Simulation summary

Calculations on rhombohedral barium titanate with PBEsol yield a unit-cell edge length a of 5.635 Å and a lattice parameter c of 6.925 Å. In the lab, BaTiO3 (R3m) shows a = 5.657, c = 6.957 Å (diffraction).
With HSE06, we obtain for a (001) slab of tetragonal La4Y4Sc (I4/mmm, tetragonal) (5.1 Å thick layer) a theoretical VBM–CBM gap of 0.00 eV.
With r2SCAN, we obtain for a neutral Si vacancy (VSi) (site 1 of 3) in monoclinic ordered Sn0.0625Ge0.75Si0.1875 (Pm, monoclinic) (supercell of 32 atoms) an average outward displacement of the defect's nearest neighbors of -0.009 Å and a largest atomic shift in the host crystal of 0.373 Å.
Calculations on a neutral native Sc interstitial (Sc_{i}) in orthorhombic Sc4Sb3Se (Cmmm, orthorhombic) (supercell of 32 atoms) with HISS yield a near-Fermi-level density of states (DOS, window half-width ≈ 0.4 eV) of 0.294 states/eV per atom.
With SevenNet-l3i5 (machine-learned potential), we obtain for a Mg-on-Cu substitution (MgCu) in chalcopyrite copper gallium telluride ((001)-oriented, in-plane biaxial strain of +2%, 1 of 8 sites doped) an energy of substitution of -1.16 eV.
Calculations on MgLa4Cu (P4/mmm) with SOGGA yield a near-Fermi-level density of states (DOS, window half-width ≈ 0.4 eV) of 1.310 states/eV per atom.
With r2SCAN, we obtain for the (100) surface of BaMgCu (P4/nmm) (6.5 Å film) a γ_surf of 0.66 J/m2.
Calculations on orthorhombic ordered Sc2In0.5Al0.5 (Amm2, orthorhombic) with HSE06 yield a near-Fermi-level density of states (DOS, window half-width ≈ 0.4 eV) of 0.877 states/eV per atom.
With WC, we obtain for the (110) surface of SrCaAg (I4mm) (10.7 Å film) (remark: doubtful: it includes the strain energy of another functional's geometry) a γ_surf of 0.50 J/m2.
With r2SCAN, we obtain for a (110) slab of tetragonal ScVAu4 (P4/mmm, tetragonal) (9.7 Å thick layer) a γ_surf of 1.12 J/m2.
Calculations on a (100) slab of tetragonal Cs2CuAuCl6 (I4/mmm, tetragonal) (7.1 Å thick layer) with HSE06 yield an electron affinity χ of 4.65 eV.
Calculations on a Cd-on-Bi substitution (CdBi) in triclinic Pd3Bi2MnO8 (P-1, triclinic) (1 out of 4) with PBEsol yield a near-Fermi-level density of states (DOS, window half-width ≈ 0.4 eV) of 0.118 states/eV per atom, an electron spin polarization in an energy window around EF of -16.78 %, a net magnetic moment of the simulation cell (spin only) of 5.812 Bohr magnetons and a maximum spin magnetic moment on a single atom of 2.472 Bohr magnetons.